Calculated properties

[r²SCAN] scandium niobium oxide (ScNbO2) in P21/m: volume = 13.7 Å³ per atom
[r²SCAN+rVV10] Gd2AgSi3 in Imm2: volume = 20.0 Å³ per atom
[r²SCAN] Cu9Ag intermetallic in Pmmm: volume = 12.1 Å³ per atom
[r²SCANh] titanium ruthenium oxide (Ti7RuO16) in Immm: volume = 10.3 Å³ per atom
[r²SCAN] K2Au3 in Immm: volume = 27.0 Å³ per atom; vs measured: volume = 27.04 Å³/atom (diffraction)
[r²SCAN+rVV10] KAg3TiTe4 in P-43m: volume = 33.7 Å³ per atom
[r²SCAN] lanthanum promethium silicide (LaPm2Si4) in Immm: volume = 22.7 Å³ per atom
[r²SCAN+rVV10] MgSb4Te7 in P-3m1: volume = 32.0 Å³ per atom